First-principles data

HSE06@PBE run on α-sodium aluminum hydride finished: theoretical direct band gap = 5.884 eV
HSE06@PBE run on ordered BiI0.5Br0.5 [Cm], +4.5% shear strain between [100] and [010] finished: theoretical band gap = 0.8 eV; vs measured: BiI0.5Br0.5 (alloy, C2/m): band gap 0.1 eV (77 K, laser ARPES on cleaved)
PBEsol run on InGaO3 [R3c], +1.6% biaxial strain in the (11-20) plane finished: volume = 11 Å^3/atom; vs measured: unstrained InGaO3 (P63/mmc): volume 11.42 Å³/atom (diffraction)
LDA run on Ge4SnS3Te2 [I4mm] finished: volume = 23 Å^3/atom